{"compound": "Ga7AlP8", "space_group": "R3m", "system": "Zn substituting for Ga (site 1 of 7), 1 in 21", "method": "HSE", "remark": "doubtful: a label or description may not fit the structure that was computed", "calculated widest gap in the density of states around EF [eV]": 1.987}
{"compound": "chalcopyrite cadmium tin phosphide", "system": "arsenic-on-phosphorus substitution (AsP), 1/16 substitution", "method": "HSE", "calculated widest gap in the density of states around EF [eV]": 1.106, "calculated energy gap between occupied and unoccupied states [eV]": 1.106, "measured": "CdSnP2 (chalcopyrite, I-42d): band gap 1.16 eV (300 K, direct, undoped)"}
{"compound": "Zn3Hg2S4Se", "space_group": "#8", "system": "antimony-on-sulfur substitution (SbS) (site 3 of 4), 1/20 substitution", "method": "r²SCAN", "calculated widest gap in the density of states around EF [eV]": 0.764, "calculated energy gap between occupied and unoccupied states [eV]": 0.000}
{"compound": "NbVO4", "space_group": "#13", "method": "PBEsol0", "calculated widest gap in the density of states around EF [eV]": 2.999, "calculated energy gap between occupied and unoccupied states [eV]": 2.999, "largest on-site spin moment [μ_B]": 1.623}
{"compound": "1T-TiS2", "space_group": "P-3m1", "system": "La substituting for Ti, 1 in 9", "method": "HSE06+D3(BJ)", "calculated widest gap in the density of states around EF [eV]": 0.680, "calculated energy gap between occupied and unoccupied states [eV]": 0.000, "measured": "undoped TiS2 (CdI2 type, P-3m1): band gap 0.3 eV (single crystal)"}
{"compound": "Na2KP", "space_group": "#59", "method": "PBEsol0", "calculated widest gap in the density of states around EF [eV]": 1.440, "calculated energy gap between occupied and unoccupied states [eV]": 1.440}
{"compound": "Li2AcBS4", "space_group": "I-42m", "system": "Sr substituting for Ac, 1 in 4", "method": "HSE", "calculated widest gap in the density of states around EF [eV]": 2.968, "calculated energy gap between occupied and unoccupied states [eV]": 0.000}
{"compound": "SnSc6MgN8", "space_group": "#111", "method": "HSE", "calculated widest gap in the density of states around EF [eV]": 3.075, "calculated energy gap between occupied and unoccupied states [eV]": 3.075}
{"compound": "CdNaSbS3", "space_group": "#15", "system": "neutral sulfur vacancy (VS) (6-fold site), 24 atoms per supercell", "method": "HISS", "calculated widest gap in the density of states around EF [eV]": 1.465, "calculated energy gap between occupied and unoccupied states [eV]": 1.465}
{"compound": "Al2Ga3N4P", "space_group": "#8", "system": "neutral aluminum-on-gallium antisite (AlGa) (site 1 of 3), 30 atoms per supercell", "method": "HSEsol", "calculated widest gap in the density of states around EF [eV]": 1.237, "calculated energy gap between occupied and unoccupied states [eV]": 1.237}
{"compound": "PtSnO4", "space_group": "#10", "system": "vanadium-on-tin substitution, 1/4 substitution", "method": "B3LYP", "calculated widest gap in the density of states around EF [eV]": 2.095, "calculated energy gap between occupied and unoccupied states [eV]": 2.095, "total magnetic moment per cell [μ_B]": 1, "largest on-site spin moment [μ_B]": 0.897}
{"compound": "H2FePO5", "space_group": "C2/c", "system": "Mn substituting for Fe, 1 in 4", "method": "GGA-PBEsol", "remark": "not the ground state; doubtful: the cell isn't fully relaxed", "calculated widest gap in the density of states around EF [eV]": 0.333, "calculated energy gap between occupied and unoccupied states [eV]": 0.333}
{"compound": "Sr2GaTaO6", "space_group": "Fm-3m", "method": "DD-RSH-CAM", "calculated widest gap in the density of states around EF [eV]": 7.030, "calculated energy gap between occupied and unoccupied states [eV]": 7.030}
{"compound": "AlCuSeTe", "space_group": "#9", "system": "phosphorus-on-tellurium substitution (PTe), 1/10 substitution", "method": "GGA-PBEsol", "calculated widest gap in the density of states around EF [eV]": 1.054, "calculated energy gap between occupied and unoccupied states [eV]": 0.000}
{"compound": "molybdenite (molybdenum disulphide)", "space_group": "#194", "method": "MS2", "calculated widest gap in the density of states around EF [eV]": 1.034, "calculated energy gap between occupied and unoccupied states [eV]": 1.034}
{"compound": "AgAlSSe", "space_group": "I212121", "method": "r²SCAN+rVV10", "calculated widest gap in the density of states around EF [eV]": 2.081, "calculated energy gap between occupied and unoccupied states [eV]": 2.081}
{"compound": "Sn2CaBaO6", "space_group": "#31", "system": "neutral tin vacancy (VSn), 40 atoms per supercell", "method": "evGW@r²SCAN", "remark": "doubtful", "calculated widest gap in the density of states around EF [eV]": 1.301, "calculated energy gap between occupied and unoccupied states [eV]": 1.301}
{"compound": "Zn2CdMgO4", "space_group": "#160", "system": "bismuth-on-cadmium substitution (BiCd), 1/4 substitution", "method": "HSE", "remark": "doubtful: the moment doesn't fit the electron count, so bands are partly filled on this k-mesh", "calculated widest gap in the density of states around EF [eV]": 2.254, "calculated energy gap between occupied and unoccupied states [eV]": 0.000, "total magnetic moment per cell [μ_B]": 0.750, "largest on-site spin moment [μ_B]": 0.085}
{"compound": "ZnCd3S4", "space_group": "#156", "system": "gallium-on-zinc substitution (GaZn) (site 1 of 2), 1/6 substitution", "method": "GGA-PBEsol", "calculated widest gap in the density of states around EF [eV]": 0.854, "calculated energy gap between occupied and unoccupied states [eV]": 0.000}
{"compound": "NaBeSb", "space_group": "P63/mmc", "system": "Ge substituting for Sb, 1 in 8", "method": "HSEsol", "calculated widest gap in the density of states around EF [eV]": 1.192, "calculated energy gap between occupied and unoccupied states [eV]": 0.000}
{"compound": "Si2CN4", "space_group": "#7", "method": "TASK", "calculated widest gap in the density of states around EF [eV]": 5.744, "calculated energy gap between occupied and unoccupied states [eV]": 5.744}
{"compound": "Hf3SnO8", "space_group": "P2", "system": "P substituting for O (site 1 of 4), 1 in 16", "method": "B1WC", "calculated widest gap in the density of states around EF [eV]": 1.225, "calculated energy gap between occupied and unoccupied states [eV]": 1.003, "total magnetic moment per cell [μ_B]": 0.992, "largest on-site spin moment [μ_B]": 0.354}
{"compound": "In5GaP4As2", "space_group": "P-4m2", "system": "neutral In vacancy (next to 4 As), 24-atom cell", "method": "HSE", "calculated widest gap in the density of states around EF [eV]": 0.837, "calculated energy gap between occupied and unoccupied states [eV]": 0.000}
{"compound": "beta-InSe", "space_group": "P63/mmc", "system": "Cd substituting for Se, 1 in 16", "method": "HSE06+D3(BJ)", "remark": "doubtful", "calculated widest gap in the density of states around EF [eV]": 0.614, "measured": "InSe (P63/mmc): band gap 1.34 eV (as the energy of the lowest free exciton, at 17 K, by optical absorption, on a single crystal)"}